Simulation summary

When unstrained TeO2 (Pbca) is measured, the volume is 15.36 Å³/atom (diffraction). At the PET-OMat-S+D3(BJ) (machine-learned potential) level, beta-tellurium(IV) oxide (-1.6% uniaxial strain along [001]) shows a mean atomic volume of 15.1 Å3/atom.
According to MACE-MPA-0 (machine-learned potential), intermetallic Ta<sub>3</sub>Ti<sub>5</sub> (space group R32, #155) has a Hill shear modulus of 26.40 GPa, a polycrystalline Young's modulus (Hill) of 74.15 GPa, a c<sub>11</sub> of 164.3 GPa, a c<sub>12</sub> of 123.2 GPa, a c<sub>13</sub> of 105.5 GPa and a c<sub>33</sub> of 163.9 GPa.
Measurements on HgSe (F-43m) find a shear modulus of 14.8 GPa (isotropic average of measured elastic constants). According to DFT-PBEsol, mercury(II) selenide (space group R3m, #160) has a Hill shear modulus of 14.08 GPa, a polycrystalline Young's modulus (Hill) of 38.68 GPa, a c<sub>11</sub> of 71.91 GPa, a c<sub>12</sub> of 44.82 GPa, a c<sub>13</sub> of 36.34 GPa and a c<sub>33</sub> of 81.53 GPa.
According to SevenNet-0 (machine-learned potential), CoRhAl6 (space group R3m) has a formation energy from the elements of -0.12 eV atom⁻¹.
At the DFT-HSE06 level, Sr<sub>2</sub>FeCuO<sub>4</sub> (strontium iron copper oxide) (space group C2/m, #12) (at 4.5 GPa) shows a calculated lowest direct bandgap of 2.550 eV and a largest atomic spin magnetic moment of 2.640 μB.
At the DFT-r2SCAN level, Ag<sub>3</sub>NbS<sub>2</sub>Se<sub>2</sub> (space group Cmm2, #35) shows a B<sub>0</sub> of 24 GPa.
According to DFT-r2SCAN, ErPdAs (erbium palladium arsenide) (space group F-43m, #216) (on the lattice of ErPdSb) has an electronic DOS in a window of about ±0.2 eV centered on the Fermi energy of 2.496 states/eV per atom, a mean Fermi speed of 0.360 10⁵ m/s, a spin polarisation near the Fermi level of -96.00 % and a largest atomic spin magnetic moment of 2.840 μB.
At the MACE-MPA-0 (machine-learned potential) level, TlScO<sub>2</sub> (thallium scandium oxide) (space group Ima2, #46) shows a Hill shear modulus of 13.76 GPa, a polycrystalline Young's modulus (Hill) of 37.20 GPa, a Voigt-Reuss-Hill Poisson ratio ν<sub>VRH</sub> of 0.351, an aggregate compressional wave velocity V<sub>P</sub> of 3.129 km s⁻¹, a shear sound speed (polycrystalline) of 1.498 km s⁻¹ and a Θ<sub>D</sub> (elastic) of 187.8 K.